r2SCAN meta-GGA predicts that Ni6GaAl [P4/mmm] (at 1.5 GPa) has a net magnetic moment μ of 0.2 μB/atom.

r2SCAN meta-GGA predicts that cubic BaPbCrNbO6 [No. 216] has a maximum local spin moment of 2.749 Bohr magnetons.

PBE+D3 gives trigonal ordered Sn0.2Si0.8C [No. 156] a calculated lowest direct bandgap of 2.417 eV.

DFT (PBE) predicts that monoclinic palladium selenate (PdSeO4) [No. 15] (+1.2% shear strain between [100] and [010]) has a hole eff. mass (directional harmonic avg.) of 3.526 m₀, an energy relative to the unstrained structure of 0.188 meV/atom and a shear stress of 0.270 GPa.

DFT (PBEsol) predicts that orthorhombic GeTeSe4 [No. 65] (at 3 GPa) has a cell volume per atom of 25 A^3/atom.

PET-OMat-S (machine-learned potential) gives orthorhombic ordered Zr0.25Ti0.75O2 [No. 21] (+1.5% uniaxial strain along [001]) an energy relative to the unstrained structure of 1.234 meV/atom and an applied uniaxial stress (σ > 0 for tension) of 2.162 GPa.

DFT (PBEsol) predicts that orthorhombic Ti2NbAl5 [No. 25] (-3% biaxial strain in the (100) plane) has a calculated Eg of 0.0 eV.

MACE-MPA-0 (machine-learned potential) predicts that monoclinic CdMn5S6 [No. 12] (remark: not the ground state) has an incompressibility of 58 GPa.

TPSS predicts that orthorhombic SnGeSi2O8 [No. 44] (at 15 GPa) has a calculated lowest direct bandgap of 3.324 eV.

HSE06@PBE predicts that K4CdP2 [R-3m] has a calculated lowest direct bandgap of 1.624 eV.

DFT (PBEsol) gives orthorhombic InAlAsP [No. 25] (-1% biaxial strain in the (001) plane) a hole eff. mass (directional harmonic avg.) of 0.181 m₀, an energy relative to the unstrained structure of 1.616 meV/atom and a mean in-plane stress (negative in compression) of -1.013 GPa.

r2SCAN meta-GGA gives orthorhombic TaMoC2 [No. 44] a formation energy per atom of -0.3 eV per atom.

PET-OMat-S (machine-learned potential) gives orthorhombic CoNi4Si10 [No. 71] (-1.2% biaxial strain in the (001) plane) a cell volume per atom of 13 A^3/atom.

MACE-MPA-0 (machine-learned potential) predicts that tetragonal Pb4FeRuTa2O12 [No. 139] (-2% uniaxial strain along [100]) has an energy relative to the unstrained structure of 2.952 meV/atom and an applied uniaxial stress (σ > 0 for tension) of -3.552 GPa.

DFT-LDA gives rhombohedral Nb2CSi [No. 166] a N(E) within ~0.2 eV of EF of 0.636 states/eV per atom and an average Fermi velocity of 4.436 10⁵ m/s.

PET-OMat-S (machine-learned potential) predicts that trigonal MnNbBi2 [No. 164] has a frequency of the lowest Γ-point optical mode (negative values denote imaginary frequencies) of 92.82 cm^-1.

DFT (PBE) predicts that trigonal HfTaNbC3 [No. 156] (-3% uniaxial strain along [0001]) has a mean transverse normal strain of 0.785 %.

Experimentally, CoAl (Pm-3m) has a bulk modulus of 162 GPa. DFT (PBEsol) predicts that cubic cobalt aluminide (CoAl) [No. 198] has an incompressibility of 179 GPa.

PET-OMat-S (machine-learned potential) predicts that hexagonal antiperovskite NaBa3N (-1% biaxial strain in the (10-10) plane) has a cell volume per atom of 43 A^3/atom.

DFT (PBEsol) predicts that HgCd4S3Se2 [R3m] has a formation energy per atom of -0.5 eV per atom.

CHGNet 0.3.0 (machine-learned potential) predicts that delta-tungsten mononitride (+1% biaxial strain in the (0001) plane) has an energy relative to the unstrained structure of 2.200 meV/atom and a mean in-plane stress (negative in compression) of 3.619 GPa.

DFT (PBEsol) gives orthorhombic TiSi4C5 [No. 44] (remark: doubtful) a hole eff. mass (directional harmonic avg.) of 0.897 m₀.

MACE-MPA-0 (machine-learned potential) gives Pb2RuNbO6 [P4/mmm] a formation energy per atom of -1.7 eV per atom.

EAM (force field) gives Fe2Pt3Ni3 [Cmmm] a Hill-averaged shear modulus GH of 49.07 GPa and a VRH Young's modulus of 135.7 GPa.

HSE06@PBE predicts that rhombohedral Ba3CaMg2B3O9F3 [No. 146] has a calculated lowest direct bandgap of 5.744 eV.

DFT (PBE) gives cubic nickel disilicide (NiSi2) [No. 225] a N(E) within ~0.2 eV of EF of 0.303 states/eV per atom and an average Fermi velocity of 6.805 10⁵ m/s.

HSE06 hybrid DFT predicts that monoclinic lutetium niobate (LuNbO4) [No. 4] has a calculated Eg of 4.1 eV.

PBE+D3(BJ) gives tetragonal SnMgO2 [No. 99] (at 4 GPa) a lattice constant a of 3.828 Å, a c-axis lattice parameter of 4.107 Å, a ρ of 4.830 g/cm3 and an average distance from each atom to its closest neighbor of 2.043 Å.

HSE06@PBE gives monoclinic Bi3SbSe3Te3 [No. 8] (+2% biaxial strain in the (001) plane) a calculated lowest direct bandgap of 0.929 eV.

Measurements on MgTiO3 (geikielite, rhombohedral, R-3) find a formation enthalpy of -1573 kJ/mol, or -3.2601 eV/atom (298 K). r2SCAN meta-GGA gives MgTiO3 [C2/m] a formation energy per atom of -3.2 eV per atom.

Measurements on GaN (F-43m) find a band gap of 3.3 eV (cubic). DFT (PBEsol) gives zinc-blende GaN [F-43m] a calculated Eg of 1.5 eV.

DFT (PBEsol) predicts that hcp cobalt [No. 194] (at 5 GPa) (remark: without LO-TO splitting) has a top zone-centre optical mode of 284 cm^-1.